Simulation summary

Experimentally, unstrained Li2SrNb2O7 (I4/mmm) has a = 3.958, c = 18.011 Å (diffraction). Calculations on Ruddlesden–Popper Li2SrNb2O7 [#139] (+2% biaxial strain in the (001) plane) with DFT-PBEsol yield an a-axis length of 4.028 angstrom, a unit-cell edge length c of 17.53 angstrom, a theoretical density of 4.664 g/cm³, a mean nearest-neighbor separation of 2.039 angstrom, a smallest first-neighbour distance of strontium of 2.755 angstrom and a distance from Sr to its farthest first-shell neighbor of 2.848 angstrom.

With BLYP, we obtain for zirconium titanium cobalt phosphide (ZrTiCo2P2) [#115] a static ε_r of 30.

With DFT-PBEsol, we obtain for magnesium cadmium zinc oxide (Mg2CdZnO4) [#123] (at 6 GPa) a volumetric strain of -3.396 %.

With PET-OMat-S (machine-learned potential), we obtain for hafnium tantalum tungsten carbide (HfTa4W2C7) [#160] (+1.5% biaxial strain in the (0001) plane, other dimensions held) an E(ε) − E(0) of 10.69 meV/atom and an avg. in-plane stress (+ = tension) of 9.891 GPa.

With PET-OMAD-S (machine-learned potential), we obtain for Zn4SSeTe2 [R3m] an elastic stiffness c44 of 23.10 GPa, a Poisson's ratio from the Hill-averaged bulk and shear moduli of 0.294, a polycrystalline P-wave velocity of 4.130 km/s, a polycrystalline transverse sound velocity of 2.229 km/s and a Θ_D (elastic) of 255.8 K.

Calculations on trigonal Te [P3121] with DFT-PBEsol yield a min. optical phonon freq. at Γ (imag. as negative) of 80.80 cm-1.

With GFN1-xTB (tight binding), we obtain for NbWS2Se2 [#156] (+1% biaxial strain in the (0001) plane) a V/N of 18 A^3/atom.

Calculations on rock-salt TiN [Fm-3m] (+3% uniaxial strain along [001]) with MEAM (force field) yield an E(ε) − E(0) of 14.78 meV/atom and an axial stress under uniaxial loading (tensile positive) of 15.90 GPa.

With DFT-PBEsol, we obtain for lanthanum dialuminide [#227] (on the lattice of ScAl2) a density of states within about 0.2 eV of the Fermi energy of 0.574 states/eV per atom.

With PBE+D3, we obtain for anhydrous magnesium chloride [#136] (-1% biaxial strain in the (001) plane) an orientationally averaged effective hole mass (harmonic average) of 1.484 m_e, an E(ε) − E(0) of 0.932 meV/atom and an avg. in-plane stress (+ = tension) of -0.673 GPa.

Calculations on LaPbAlTiO6 [#216] with DFT-PBE yield a V/N of 12 A^3/atom.

With CHGNet 0.3.0 (machine-learned potential), we obtain for lead zinc telluride (PbZnTe2) [#140] a V/N of 30 A^3/atom.

Calculations on hafnium zirconium nitride (HfZrN2) [#123] with DFT-PBEsol yield an a-axis length of 3.198 angstrom, a unit-cell edge length c of 4.527 angstrom, a theoretical density of 10.68 g/cm³ and a mean nearest-neighbor separation of 2.261 angstrom.

With HSE06@PBE, we obtain for NaSbO2 [P4mm] (-2% biaxial strain in the (110) plane) a calculated minimum direct band gap of 1.921 eV.

Calculations on NaAg4As2 [R-3m] with SevenNet-0 (machine-learned potential) yield an elastic stiffness c44 of 7.78 GPa.

Calculations on a sheet of CoCl2 with DFT-r2SCAN yield an ionization potential of 6.9 eV.